Calculated properties

Te5Se3 in Pm-3m; DFT (PBEsol); cell volume per atom: 27.6 Å^3/atom
tetragonal Rb₂KAsClF₅ in I4mm; DFT (r2SCAN); cell volume per atom: 25.7 Å^3/atom
hexagonal TiCoGe in P-62m; DFT (PBE); cell volume per atom: 13.8 Å^3/atom
zinc-blende InBi; DFT (LDA); cell volume per atom: 36.6 Å^3/atom; vs experimental value: InBi (P4/nmm): volume = 29.88 Å³/atom (diffraction)
Suzuki-type Na₆MnCl₈; DFT (PBE); cell volume per atom: 24.3 Å^3/atom; vs experimental value: volume = 23.59 Å³/atom (diffraction)
cubic VCoSi in F-43m; DFT (PBE); cell volume per atom: 13.3 Å^3/atom; vs experimental value: VCoSi (Pnma): volume = 12.23 Å³/atom (293 K, diffraction)
tetragonal Cs₂NaSbCl₆ in P4/mmm; MACE-MPA-0 (machine-learned potential); cell volume per atom: 33.4 Å^3/atom
cubic KNa₃ in Fm-3m; DFT (PBE); cell volume per atom: 43.3 Å^3/atom
monoclinic Ti₆MoWC₂N₂ in C2; DFT (PBE); cell volume per atom: 12.9 Å^3/atom
rhombohedral Pd₄Te₇Se in R3; DFT (PBEsol); cell volume per atom: 23.1 Å^3/atom
ReW2O9 in P-3m1; DFT (PBEsol); cell volume per atom: 13.4 Å^3/atom
La4PN3 in Pm-3m; PET-OMAD-S (machine-learned potential); cell volume per atom: 20.8 Å^3/atom
monoclinic Ga₆Te₄SeS in Cm; PBE+D3(BJ); cell volume per atom: 27.9 Å^3/atom
trigonal Mg₂CdZnO₄ in P3m1; DFT (PBE); cell volume per atom: 13.4 Å^3/atom
trigonal Cd₂HgS₃ in P3m1; DFT (PBEsol); cell volume per atom: 24.9 Å^3/atom
monoclinic AlGaAsSb in Pm; DFT (r2SCAN); cell volume per atom: 26.0 Å^3/atom
θ-TaN in P-6m2; DFT (r2SCAN); cell volume per atom: 10.8 Å^3/atom; vs experimental value: volume = 10.78 Å³/atom (diffraction)
monoclinic Be₂BrCl₃ in Cm; PET-OMAD-S+D3(BJ) (machine-learned potential); cell volume per atom: 21.8 Å^3/atom
ZnSe; AM05; cell volume per atom: 22.6 Å^3/atom; vs experimental value: volume = 22.76 Å³/atom (diffraction)
monoclinic Ga₄AlSbAs₄ in Cm; MACE-MPA-0 (machine-learned potential); cell volume per atom: 24.7 Å^3/atom
monoclinic Sb₄S₃Te₃ in Cm; PBE+D3(BJ); cell volume per atom: 27.7 Å^3/atom
3C-SiC in F-43m; MS2; cell volume per atom: 10.4 Å^3/atom; vs experimental value: volume = 10.35 Å³/atom (diffraction)
rock-salt NbC in Fm-3m; DFT (PBEsol); cell volume per atom: 11.0 Å^3/atom; vs experimental value: volume = 11.16 Å³/atom (diffraction)
cubic AgPb in Pm-3m; EAM (force field); cell volume per atom: 23.1 Å^3/atom
monoclinic Ti₂SiGe in C2/m; DFT (PBE); cell volume per atom: 15.5 Å^3/atom
monoclinic Ge₆SnSi in Pm; PET-MAD-S 1.6 (machine-learned potential); cell volume per atom: 24.0 Å^3/atom
monoclinic Bi₂SbAsSe₃Te₃ in Pm; PBE+D3(BJ); cell volume per atom: 28.7 Å^3/atom
orthorhombic Nb₂AsP in Imm2; DFT (PBE); cell volume per atom: 16.9 Å^3/atom
B2 MgAu; DFT (LDA); cell volume per atom: 16.9 Å^3/atom; vs experimental value: volume = 17.48 Å³/atom (diffraction)
Mg3P2 in Pn-3m; DFT (r2SCAN); cell volume per atom: 21.4 Å^3/atom; vs experimental value: volume = 20.75 Å³/atom (diffraction)
ZnAs2 in I4122; DFT (PBEsol); cell volume per atom: 20.8 Å^3/atom; vs experimental value: ZnAs2 (P21/c): volume = 23.29 Å³/atom (diffraction)
ZrGe3O8 in P2/m; MACE-MPA-0 (machine-learned potential); cell volume per atom: 10.6 Å^3/atom